DFT results

| Compound | Space group | expt. | Method | Theoretical band gap [eV] |
|---|---|---|---|---|
| CaCuO2Br | Cmcm | - | DD-r2SCANH with spin-orbit coupling | 2.9 |
| GaLi5Se4 | #121 | GaLi5Se4 (monoclinic Li5GaS4-type, P21/m): band gap = 3.2 eV (powder, diffuse reflectance spectroscopy) | HSEsol | 3.7 |
| Tl2HgZnF6 | R-3 | - | an optimally tuned hybrid with spin-orbit coupling | 6.6 |
| Mn2O3 | #15 | Mn2O3 (ζ, perovskite, P-1): band gap = 0.45 eV (direct) | r2SCAN | 0.8 |
| IrSeI | #62 | - | HSE06 | 1.3 |
| Al5C3N | #194 | Al5C3N (alloy, P63/mmc): band gap = 2.2 eV | HSE06 | 2.3 |
| CoMnVN3 | Cc | - | r2SCAN | 0.0 |
| Li7Si2O10As | #8 | - | DD-RSH-CAM with spin-orbit coupling | 9.4 |
| Mn3CrO8 | P1 | - | r2SCAN | 0.4 |
| ZnSrCl4 | #88 | - | PBE | 4.3 |
| BaTl2Cl4 | #122 | - | r2SCAN+rVV10 | 4.3 |
| ScOI | Pmmn | - | HSE06 | 3.1 |
| NbHfYO6 | #9 | - | PBE | 3.4 |
| PbCsAs | #156 | - | HSE06 | 0.8 |
| W | Pm-3n | band gap = 0 eV (β, a metal, no gap) | r2SCAN | 0.0 |
| Ca2Al2B4O11 | #2 | - | DD-r2SCANH | 9.3 |
| TlAuBr2Cl2 | C2/c | - | HSE06 | 2.4 |
| Li5CuS3 | P3m1 | - | HSE06 | 3.2 |
| CsSb | #19 | band gap = 0.8 eV | r2SCAN+rVV10 | 0.8 |
| ThCuKS3 | #63 | optical gap = 2.95 eV (at an unstated temperature, by optical spectroscopy) | HSE06 | 3.0 |
| InCl | Pm-3m | - | HSEsol | 1.5 |
| Ga2IrMg | #225 | - | PBE | 0.0 |
| CuBi2O2Br3 | #44 | - | r2SCANh | 0.5 |
| Pb3In3Sc2 | #47 | - | r2SCAN | 0.0 |